Computed values

B1 NaI by MS2 → formation energy per atom -1.3 eV/atom; vs experiment: formation enthalpy -288 kJ/mol (298 K)
C15 ZrCo2 in Fd-3m by vdW-DF3-opt2 → net spin moment 0.0 μB per atom
chalcopyrite AlCuS2 in I-42d by r2SCAN-L → formation energy per atom -0.9 eV/atom
marcasite-type RuSb2, single point on the r2SCAN geometry by mTASK → calculated E_gap 0.2 eV; vs experiment: band gap 0.29 eV (orthorhombic marcasite-type, single crystal, electrical resistivity)
B20 PtAl in P213 by PBEsol → unit-cell parameter a 4.868 Å; vs experiment: a = 4.855 Å (B20)
cubic CeO2 by RPBE → highest Γ-point phonon frequency including LO-TO splitting 494 1/cm, ν_LO(Γ) 494 1/cm; vs experiment: zone-centre LO phonon 585 cm⁻¹ (fluorite)
LiNiPO4 in Pnma by HSEsol (remark: the highest of several in any direction) → ν_LO(Γ) 1208 1/cm
Lu2O3 in Ia-3 by r2SCAN0 → calculated E_gap 6.4 eV; vs experiment: band gap 5.79 eV (optical spectra)
C15 V2Zr by rev-vdW-DF2 → net spin moment 0.0 μB per atom
211 MAX phase AlV2C by AM05 → unit-cell parameter a 2.875 Å, unit-cell parameter c 13.040 Å; vs experiment: a = 2.913, c = 13.14 Å (H phase (Cr2AlC type))
tetragonal TlSe in I4/mcm by revPBE → formation energy per atom -0.3 eV/atom; vs experiment: formation enthalpy -61 kJ/mol, or -0.316 eV/atom (α, 298.15 K, electrochemical cell)
rock-salt CaS in Fm-3m by HSEsol → formation energy per atom -2.4 eV/atom; vs experiment: formation enthalpy -480 kJ/mol (298 K)
HgTlCl3 in Pnma, lattice parameters and atomic positions from r2SCAN+rVV10 by r2SCAN+rVV10 with independent particles and HSE06's gap, where absorption reaches 1 per μm → calculated optical band gap 3.81 eV; vs experiment: band gap 2.74 eV (single crystal, 292 K, optical absorption edge)
ZnO by vdW-DF3-opt2 → formation energy per atom -1.6 eV/atom; vs experiment: formation enthalpy -348 kJ/mol (zincite, 298 K)
TbMnO3 in Pnma by r2SCAN (remark: the highest polar mode's) → TO phonon frequency at Γ 584 1/cm
Bi6Cu3S10I in Pnma by r2SCAN-L → formation energy per atom -0.4 eV/atom